[evGW0@r2SCAN] TaMnCoAl (F4̄3m, cubic), at 4.5 GPa: calculated band gap E_g = 0.26 eV
[GGA-PBEsol] Ba₂HfPdO₆ (Fm3̄m, cubic): calculated band gap E_g = 1.20 eV
[optB86b-vdW] SrMg₂O₃ (Immm, orthorhombic): E_f = -2.92 eV per atom
[GGA-PBEsol] Sc₃AlSi₂ (Immm, orthorhombic), strained +2.25% in shear between [100] and [010]: DOS within ~0.2 eV of E_F = 0.588 states/eV per atom, E_strain = 3.105 meV/atom, shear stress = 2.413 GPa
[r2SCAN+rVV10] SrLaNb2O6 (I-42m): DOS within ~0.2 eV of E_F = 0.355 states/eV per atom
[GGA-PBEsol] NaHgBiBr₃Cl₃ (P1, triclinic) (remark: without LO-TO splitting): maximum zone-center phonon frequency (no LO-TO splitting) = 241 cm^-1
[SevenNet-l3i5 (machine-learned potential)] AgMn2GaTe4 (I-42m), on the lattice of AgMn2InTe4 (remark: without LO-TO splitting): maximum zone-center phonon frequency (no LO-TO splitting) = 181 cm^-1
[LDA] Ti5Ge (Cmmm), on the lattice of Ti5Sn: DOS within ~0.2 eV of E_F = 1.323 states/eV per atom
[HISS] CuBS2 (I-42d), +1% uniaxial strain along [110]: calculated band gap E_g = 3.19 eV [measured: CuBS2 (I-42d): optical gap 3.61 eV (at an unstated temperature, by diffuse reflectance, on a powder)]
[OFR2] HfTi₃ (P4/mmm, tetragonal): DOS within ~0.2 eV of E_F = 1.602 states/eV per atom, average Fermi velocity = 3.329 10⁵ m/s
[r²SCAN] Ti₆PdIn (Pm3̄, cubic): G_Hill = 56.29 GPa, VRH Young's modulus = 147.4 GPa, elastic modulus C11 = 221.6 GPa, elastic modulus C12 = 82.62 GPa, elastic modulus C44 = 48.88 GPa, Poisson's ratio (Hill) = 0.309
[HSE] Pb₂SiGe₃ (Cm, monoclinic), at 2 GPa: cell volume per atom = 26.7 Å³ per atom